trigonal Pb$_2$SnSSe$_2$ [P-3m1], (11-20) facet, film thickness 4.2 Å / DFT-r2SCAN / surface energy per unit area: 0.18 J m-2
orthorhombic HfZrTi$_2$As$_2$ [Cmcm] / DFT-r2SCAN / formation energy: -1.06 eV/atom
hexagonal V$_2$AlN [P6$_3$/mmc], neutral vacant vanadium site, 32-atom cell, chemical potentials of the pure elements / r²SCAN+D3(BJ)-ATM / formation energy E$_f$: 1.99 eV
hexagonal Ag$_2$V$_3$S$_6$Se [P-62m], (10-10) facet, film thickness 4.7 Å / DFT-r2SCAN / E$_{vac}$ − E$_F$: 5.19 eV
cubic ZrNbMn$_2$ [Fm-3m], (110) facet, film thickness 6.5 Å / DFT-PBEsol / surface energy per unit area: 2.46 J m-2
monoclinic HfCr$_2$Al$_5$ [C2/m] / DFT-r2SCAN / cell length a: 5.495 Å / b-axis lattice constant: 5.707 Å / lattice constant c: 8.142 Å
monoclinic RhPt$_2$Ge$_4$ [C2/m], (010) facet, film thickness 8.4 Å / vdW-DF2 / average DOS within approximately ±0.2 eV of the Fermi level: 0.482 states/eV per atom
clinopyroxene ScNaGe₂O₆ / MACE-MPA-0 (machine-learned potential) / volume per atom: 13.0 Å³/atom; vs expt.: volume 12.38 Å³/atom (293 K, diffraction)
monoclinic ordered CaGa$_{1.5}$Al$_{0.5}$ [Cm], (010) facet, film thickness 4.5 Å / HSEsol / E$_{vac}$ − E$_F$: 3.82 eV
orthorhombic BaMgH$_4$ [Cmcm] / DFT-HSE06 / volume per atom: 13.4 Å³/atom
HfTiS4 [C2/m], sheet, 4 layers / r²SCAN+rVV10 / ionization potential (IP): 6.40 eV
monoclinic Sc$_2$FeSi$_2$ [C2/m], (010) facet, film thickness 3.9 Å / HISS / computed electronic band gap: 0.00 eV
Cu2HgGeS2Se2 [Fmm2], (110) surface, 14.0 Å film / DFT-HSE06 / conduction band minimum below the vacuum level: 4.84 eV
monoclinic GaAlS$_2$Se [Cm], (010) facet, film thickness 11.2 Å / PBEsol+D3(BJ) (remark: doubtful: it includes the strain energy of another functional's geometry) / surface energy per unit area: 0.60 J m-2
hexagonal ordered Ta$_{0.5}$Nb$_{0.5}$Co$_2$ [P-6m2] / DFT-r2SCAN / average DOS within approximately ±0.4 eV of the Fermi level: 1.177 states/eV per atom / spin polarization P close to the Fermi level: -17.32 % / maximum spin magnetic moment on a single atom: 1.775 μB
tetragonal Cs$_2$ZnSnTe$_4$ [I-42m], Sn-site Pb, 1 of 4 replaced / PET-OMat-S (machine-learned potential) / substitutional energy: 0.62 eV
orthorhombic Ta$_2$Mo$_4$RuIr [Pmmm] / DFT-r2SCAN / computed electronic band gap: 0.00 eV
hexagonal ordered LaAs$_{0.5}$Sb$_{0.5}$ [P6$_3$/mmc], (11-20) facet, film thickness 11.0 Å / WC (remark: doubtful: it includes the strain energy of another functional's geometry) / surface energy per unit area: 1.01 J m-2
trigonal InSiTe$_3$ [P-31m], In-site Cu, 1 of 6 replaced / r²SCAN+rVV10 / substitutional energy: 1.96 eV
triclinic Ba$_8$ZnGa$_2$ [P-1], neutral H interstitial defect, supercell size: 33 atoms / DFT-PBEsol / average DOS within approximately ±0.4 eV of the Fermi level: 0.972 states/eV per atom
FeIr4Co3 [I4/mmm], neutral Ir-on-Co antisite (next to 4 Fe and 8 Ir), 32-atom cell, from the pure elements / DFT-r2SCAN / formation energy E$_f$: -0.26 eV
YLuO3 [R-3], (10-11) surface, 9.3 Å film / MACE-MPA-0 (machine-learned potential) / surface energy per unit area: 1.63 J m-2
V$_6$Mo, thin film exposing the (100) face, thickness ≈ 9 Å, indexed as {332} in the underlying cubic cell, Ti substituted for the outermost V / BEEF-vdW / computed electronic band gap: 0.00 eV
Cs3K3TeS2Se3 [R3] / DFT-HSE06 / harmonic mean of the directional hole effective masses: 3.041 m₀ / mixing enthalpy with respect to P3m1 CsKTeSe and P3m1 CsKSSe: 5.177 meV atom⁻¹